Computed values

PET-MAD-S 1.6 (machine-learned potential) predicts that Cd2Ge2BiAs3 (C2) has a mean atomic volume of 27 Å³/atom.

PET-OMAD-S (machine-learned potential) predicts that Ca2MgPd2 (Immm) has a mean atomic volume of 22 Å³/atom.

In the lab, SrCO3 (Pnma) shows a volume of 12.76 Å³/atom (diffraction). LDA gives SrCO3 (strontium carbonate) (P2_1/m) a mean atomic volume of 12 Å³/atom.

PET-OMat-S+D3(BJ) (machine-learned potential) gives BaIn2TeSe3 (C2) (-3% biaxial strain in the (100) plane) a mean atomic volume of 31 Å³/atom.

PET-OMat-S (machine-learned potential) predicts that NaSbTe2 (P4mm) has a mean atomic volume of 33 Å³/atom.

LDA gives Cd2ZnS2Te (P3m1) a mean atomic volume of 25 Å³/atom.

PBEsol predicts that Mo2WMn6Pt3 (C2/m) has a mean atomic volume of 13 Å³/atom.

PBEsol predicts that GaAl2P3 (P3m1) has a mean atomic volume of 20 Å³/atom.

r²SCAN+SOC gives InGaAl6N8 (P3m1) a mean atomic volume of 11 Å³/atom.

LDA predicts that MgZrFe4 (F-43m) has a mean atomic volume of 13 Å³/atom.

In experiments on RbLiO (Pnma), the volume is 17.11 Å³/atom (diffraction). SevenNet-0 (machine-learned potential) gives RbLiO (F-43m) a mean atomic volume of 19 Å³/atom.

optB86b-vdW gives SrAuZn (Imma) a mean atomic volume of 22 Å³/atom.

vdW-DF3-opt1 predicts that SrTeSO6 (R3) has a mean atomic volume of 21 Å³/atom.

r2SCAN gives CdAlInO4 (Imma) a mean atomic volume of 12 Å³/atom.

HSEsol gives Ti6CuRu2Zn3 (Cmmm) a mean atomic volume of 14 Å³/atom.

PBEsol gives SnPd2Cu (Fm-3m) a mean atomic volume of 15 Å³/atom.

As measured, MnCr2S4 (Fd-3m) has a volume of 18.45 Å³/atom (diffraction). PBEsol predicts that MnCr2S4 (manganese thiochromite) (P-1) has a mean atomic volume of 16 Å³/atom.

HSE06 predicts that SrMgHfPt2 (I-4m2) has a mean atomic volume of 23 Å³/atom.

PBEsol gives chalcopyrite ZnGeSb2 a mean atomic volume of 28 Å³/atom.

r2SCAN gives NbWAl (I4mm) a mean atomic volume of 16 Å³/atom.

r2SCAN gives Al2AsSb (P-4m2) (ε_[110] = -1%, uniaxial) a mean atomic volume of 26 Å³/atom.

PBEsol predicts that NaScSe2 (R-3m) has a mean atomic volume of 22 Å³/atom.

HSE06+D3(BJ) predicts that Mo2SeTe3 (Pm) has a mean atomic volume of 22 Å³/atom.

PBEsol+D3 gives InAlN2 (P3m1) (at 2 GPa) a mean atomic volume of 13 Å³/atom.